Computed values

Calculations on spinel ZnCr2Se4 with DFT-r2SCAN yield an a-axis length of 10.53 Å. Experimentally, ZnCr2Se4 (Fd-3m) has a = 10.498 Å (cubic spinel, 300 K, X-ray diffraction).
With DFT-r2SCAN, we obtain for zincblende gallium phosphide (110) [F-43m] (17.3 Å film) an ionization potential (IP) of 5.58 eV. As measured, it has an ionisation energy of 6.01 eV ((110) face).